Simulation summary

NaLiCu2Te2 in P-3m1 was studied in GGA-PBEsol, where its formation energy equals -0.5 eV/atom.
Within r²SCAN+D3(BJ)-ATM, SrCaSbI in Pmmm (remark: doubtful: it includes the strain energy of another functional's geometry) is found to have a formation energy of -1.5 eV/atom.
Within SevenNet-0 (machine-learned potential), MoReS$_{3}$Te in P3m1 (remark: doubtful: it includes the strain energy of another functional's geometry) is found to have a formation energy of -0.4 eV/atom.
MgZn5Te6 in R3 was studied in GGA-PBEsol, where its formation energy equals -0.5 eV/atom.
Within SCAN, AlIn$_{3}$P$_{4}$ in Cm (remark: doubtful: it includes the strain energy of another functional's geometry) is found to have a formation energy of -0.4 eV/atom.
Within GGA-PBEsol, ThPd$_{2}$Ge$_{2}$ in I4/mmm is found to have a formation energy of -0.9 eV/atom.
SmVP$_{4}$ in Pbam was studied in GGA-PBE, where its formation energy equals -0.5 eV/atom.
Within PBE+U, Eu$_{2}$ZnGa$_{6}$Pb$_{4}$ in I4/mmm is found to have a formation energy of -0.2 eV/atom.
Within r²SCAN, rhombohedral Cr$_{2}$Se$_{3}$ (remark: doubtful: it includes the strain energy of another functional's geometry) is found to have a formation energy of -0.8 eV/atom. Experiment gives Cr2Se3 (γ) a formation enthalpy of -246.7 kJ/mol (298 K).
Within GGA-PBE, Br5CsPbSn in Fmmm is found to have a formation energy of -1.2 eV/atom.
YSc2In2N5 in R-3m was studied in GGA-PBEsol, where its formation energy equals -1.1 eV/atom.
Sn$_{3}$SSe$_{5}$ in P3m1 was studied in rVV10 (remark: doubtful: it includes the strain energy of another functional's geometry), where its formation energy equals -0.3 eV/atom.
Within r²SCAN, SrCa in Pm$\bar{3}$m is found to have a formation energy of 0.0 eV/atom.
Mn$_{3}$PtF$_{8}$ in P$\bar{4}$2m was studied in GGA-PBEsol, where its formation energy equals -1.7 eV/atom.
Pt$_{5}$CdAs in P4/mmm was studied in MACE-MPA-0 (machine-learned potential), where its formation energy equals -0.3 eV/atom.
Ba$_{2}$MnMoSe$_{6}$ in I4/m was studied in GGA-PBEsol (remark: not the ground state; doubtful), where its formation energy equals -1.0 eV/atom.
PdNiSn$_{2}$ in P$\bar{3}$m1 was studied in GGA-PBE, where its formation energy equals -0.4 eV/atom.
Within PET-OMat-S (machine-learned potential), IrCu in P-6m2 is found to have a formation energy of 0.1 eV/atom.
Within rev-vdW-DF2, ZrSi$_{2}$O$_{6}$ in C2 (remark: doubtful: it includes the strain energy of another functional's geometry) is found to have a formation energy of -3.1 eV/atom.
CdSnO$_{2}$ in P4mm was studied in GGA-PBE (remark: doubtful: it includes the strain energy of another functional's geometry), where its formation energy equals -0.9 eV/atom.
Within DFT-LDA, Ti$_{3}$AlC$_{2}$ MAX phase (remark: doubtful: it includes the strain energy of another functional's geometry) is found to have a formation energy of -0.8 eV/atom.
Within r²SCAN, Cu$_{2}$NiSn in F$\bar{4}$3m is found to have a formation energy of 0.0 eV/atom. In experiments on Cu2NiSn (alloy, Fm-3m), the formation enthalpy is -56.39 kJ/mol (298 K, tin solution drop calorimetry).
Within optB86b-vdW, a sheet of SnGeRhVSe6 (remark: doubtful: it includes the strain energy of another functional's geometry) is found to have a formation energy of -0.3 eV/atom.
WPtSi in Amm2 was studied in SevenNet-l3i5 (machine-learned potential) (remark: doubtful: it relaxed to a cell whose proportions differ from the given one's by over 8%), where its formation energy equals -0.1 eV/atom.
Within PET-MAD-S 1.6 (machine-learned potential), YPt2CdP in P4/nmm (remark: doubtful: it relaxed to a cell whose proportions differ from the given one's by over 8%) is found to have a formation energy of -0.7 eV/atom.
Within SevenNet-l3i5 (machine-learned potential), BaAlAsO3F2 in P-62c is found to have a formation energy of -2.5 eV/atom.
NiCuZn$_{2}$ in Pmmm was studied in AM05, where its formation energy equals -0.2 eV/atom.
Within GGA-PBEsol, Li$_{2}$SbNbO$_{6}$ in P4/m is found to have a formation energy of -2.1 eV/atom.
B2 TiCu (P4/mmm symmetry prior to optimization) was studied in SevenNet-0 (machine-learned potential), where its formation energy equals -0.1 eV/atom. In the lab, TiCu (P4/nmm) shows a formation enthalpy of -22.2 kJ/mol (powder, calorimetry).
Within GGA-PBEsol, MoFeNi$_{2}$P$_{2}$ in Amm2 is found to have a formation energy of -0.6 eV/atom.
Within GGA-PBEsol, NbTiN$_{2}$ in C2 is found to have a formation energy of -1.6 eV/atom.
Within PET-OMAD-S+D3(BJ) (machine-learned potential), Cd2HgZnS4 in P3m1 (P3m1 order with 10% unlike pairs) is found to have a formation energy of -0.6 eV/atom.